First-principles data

| formula | space group | system | experimental value | functional | remark | result |
|---|---|---|---|---|---|---|
| orthorhombic CuCo2O2S2 | Imma, no. 74 | - | - | DFT-PBEsol | - | cell volume per atom 11.5 A^3/atom |
| orthorhombic AgInPBr | I212121, no. 24 | at 4 GPa | - | DFT-PBEsol | - | lattice constant a 5.828 angstrom; cell parameter along the b axis 6.253 angstrom; c 11.06 angstrom; mass per unit volume 5.499 g/cm3; average distance from each atom to its closest neighbor 2.476 angstrom; minimum distance from P to its nearest neighbors 2.373 angstrom |
| monoclinic GeSiO4 | P21/c, no. 14 | - | - | DFT-r2SCAN | - | calculated minimum direct band gap 3.766 eV |
| WMoO6 | - | sheet, +1.6% biaxial strain in its plane | - | DFT-r2SCAN | doubtful | EA 6.71 eV |
| tetragonal LuNbS4 | I-4m2, no. 119 | at 3 GPa | - | DFT-PBE | - | calculated E_gap 0.00 eV |
| delta-niobium(III) nitride | - | - | Debye temperature = 363 K (calorimetric, heat capacity) | DFT-PBE | - | θ_D from elastic constants 587.3 K |
| NaLiC2 | C2 | - | - | PW91 | - | calculated minimum direct band gap 3.555 eV |
| NbMo2CrN4 | P2/m | - | - | DFT-PBE | - | minimum distance from Cr to its nearest neighbors 2.101 angstrom; distance from chromium to the furthest atom in its first coordination sphere 2.117 angstrom |
| alpha-caesium chloride | Pm-3m, no. 221 | +0.75% biaxial strain in the (111) plane | - | DFT-PBEsol | - | E_strain 0.287 meV atom⁻¹; direction-averaged in-plane stress σ_ip (positive for tension) 0.241 GPa |
| VZrSSe3 | P3m1 | - | - | DFT (LDA) | doubtful: it includes the strain energy of another functional's geometry | ΔE_f -1.10 eV atom⁻¹ |
| trigonal TaVMoC3 | P3m1, no. 156 | - | - | DFT-PBE | - | ΔE_f -0.33 eV atom⁻¹ |
| tetragonal cadmium metatantalate (CdTa2O6) | P42/mnm, no. 136 | on the lattice of MgTa2O6 | - | DFT-HSE06 | - | calculated E_gap 4.59 eV |
| hexagonal Co6TaGeSi | P-6, no. 174 | no spin | - | DFT (LDA) | doubtful: it includes the strain energy of another functional's geometry | E − E(FM start) 0.25 meV per Co atom |
| wurtzite ZnS | P63mc | started as wurtzite | volume = 19.81 Å³/atom (diffraction) | DFT-PBE | - | cell volume per atom 20.6 A^3/atom |
| rhombohedral HgZnSSe | R3m, no. 160 | -1.2% uniaxial strain along [0001] | - | DFT-PBEsol | - | mean transverse normal strain 0.425 % |
| gamma-gallium monoselenide | - | +2% biaxial strain in the (0001) plane | - | optB88-vdW | - | E_strain 6.392 meV atom⁻¹; direction-averaged in-plane stress σ_ip (positive for tension) 1.863 GPa |